Simulation summary

compound & symmetry & case & method & remark & result & lab value \\
\hline
cubic SiN2(001) slab & Pa-3 & slab thickness = 6.7 Å & PBEsol & - & absorptance of the freestanding film at 589 nm 0.000 %; absorptance of the freestanding film at 193 nm 14.23 % & - \\
Pd3Ni & P63/mmc & (0001) surface, 8.8 Å film & PBEsol & - & specific surface energy 1.69 J m-2 & - \\
monoclinic Ga3Al5N7As & Cm & neutral Al vacancy (V_Al) (site 5 of 5), cell size N_atoms = 32 & HISS & - & density of states N(E) averaged over approximately EF ± 0.4 eV 0.159 states/eV per atom & - \\
triclinic calcium carbonate & P-1 & - & r2SCAN+rVV10 & - & atomic volume 11.7 Å³ per atom & volume = 12.03 Å³/atom (295 K, diffraction) \\
hexagonal Ta2NbN3 & P6_3/mmc & neutral Ta vacancy (V_Ta), relative to the pure elements, supercell of 48 atoms & PBEsol & - & defect formation enthalpy ΔHf 3.05 eV & - \\
tetragonal HfNi2Si2 & I4/mmm & Ta-for-Hf substitution (Ta_Hf), sublattice concentration 1/9 & HSE06 & - & density of states N(E) averaged over approximately EF ± 0.4 eV 0.337 states/eV per atom & - \\
orthorhombic Zr3Ga5 & Cmcm & Hg-for-Ga substitution (Hg_Ga) (site 1 of 3), sublattice concentration 1/20 & SOGGA & doubtful: it includes the strain energy of another functional's geometry & energy of substitution 0.92 eV & - \\
tetragonal Ti3Se(110) slab & I-4 & slab thickness = 14.2 Å & SevenNet-l3i5 (machine-learned potential) & - & specific surface energy 1.15 J m-2 & - \\
monoclinic TiMo3S7Se & Pm & Te-for-S substitution (Te_S) (site 6 of 7), sublattice concentration 1/28 & vdW-DF2 & doubtful: it includes the strain energy of another functional's geometry & energy of substitution 1.53 eV & - \\
CdZnS2 & P3m1 & neutral Zn vacancy (site 1 of 3), 36-atom cell, from the pure elements & PBEsol & - & defect formation enthalpy ΔHf 4.09 eV & - \\
RbLiCl2 & P4/nmm & (100) surface, 9.4 Å film & r2SCAN & - & E_vac − E_CBM 1.04 eV & - \\
Fe2Pd3Ni3 & Pmmm & neutral Pd-on-Fe antisite, 32-atom cell, from the pure elements & PBEsol & - & defect formation enthalpy ΔHf 0.26 eV & - \\
ε-InSe & P-6m2 & Re substituting for In (site 2 of 2), 1 in 16 & r2SCAN+D3(BJ) & - & lattice parameter a 4.010 angstrom; lattice parameter c 16.74 angstrom; average distance from the dopant site to its 4 nearest neighbors 2.458 angstrom; atomic volume change ΔΩ/Ω0 -1.457 % & - \\
Hf4ZnN2S & P-6m2 & neutral N vacancy, 32-atom cell & r2SCAN & - & density of states N(E) averaged over approximately EF ± 0.4 eV 0.396 states/eV per atom & - \\
tetragonal CeAgAs2 & P4/nmm & - & LDA & doubtful: it includes the strain energy of another functional's geometry & E_form -0.78 eV/atom & - \\
orthorhombic ScSbTe3 & Pnma & - & WC & doubtful: it includes the strain energy of another functional's geometry & E_form -0.64 eV/atom & - \\